Simulation summary

PET-OMAD-S (machine-learned potential) run on orthorhombic MgGeN2, (001)-plane biaxial strain: -2.25% finished: volume = 11.4 Å^3/atom
DFT-PBEsol run on tetragonal La3Sc3Tl2C2 in P-4m2 finished: volume = 22.6 Å^3/atom
MACE-MPA-0+D3(BJ) (machine-learned potential) run on AgCuCl2 in P3m1, +3.6% biaxial strain in the (0001) plane finished: volume = 22.7 Å^3/atom
DFT-PBE run on monoclinic Ta2NbN3 in Cm, (001)-plane biaxial strain: -1% finished: volume = 10.8 Å^3/atom
DFT-PBEsol run on orthorhombic ScPb2TaO6 in Pmm2 finished: volume = 13.6 Å^3/atom
PBEsol+D3(BJ) run on rhombohedral WS2, (0001)-plane biaxial strain: -0.75% finished: volume = 16.2 Å^3/atom; vs experiment: unstrained WS2 (R3m): volume = 17.74 Å³/atom (diffraction)
PET-OMat-S (machine-learned potential) run on rhombohedral Fe3PtNi3 in R3m, (0001)-plane biaxial strain: +2.4% finished: volume = 12.5 Å^3/atom
DFT-PBEsol run on orthorhombic Si3GeO8 in Pmmm finished: volume = 8.3 Å^3/atom
vdW-DF-cx run on orthorhombic CdHgSSe in Pmm2, (001)-plane biaxial strain: +3.6% finished: volume = 26.8 Å^3/atom
DFT-PBE run on trigonal RuZrMo4N6 in P3m1 finished: volume = 10.4 Å^3/atom
DFT (LDA) run on trigonal In3Al3N4Sb2 in P3m1 finished: volume = 17.4 Å^3/atom
r²SCAN+rVV10 run on hexagonal SnS2 in P63/mmc finished: volume = 22.7 Å^3/atom
SCAN run on tetragonal Pb2SSe in P4/mmm, (001)-plane biaxial strain: +1.2% finished: volume = 28.4 Å^3/atom
DFT (r2SCAN) run on rhombohedral Al4AsSb3 in R3m finished: volume = 27.8 Å^3/atom
PBE+U run on orthorhombic KV2F7 in Cmmm finished: volume = 13.4 Å^3/atom
DFT (r2SCAN) run on L21 AuAgZn2 finished: volume = 15.5 Å^3/atom; vs experiment: volume = 15.60 Å³/atom (diffraction)